Calculated properties

Experimentally, ScAg4 (I4/m) at ambient pressure has a volume of 17.58 Å³/atom (diffraction). With PET-OMat-S (machine-learned potential), we obtain for ScAg4 [I4/m] (at a pressure of 2 GPa) a volume of 18 Å³/atom.
With DFT (PBE), we obtain for spinel MnIn2O4 ((001) biaxial strain, ε = -0.75%) a volume of 13 Å³/atom.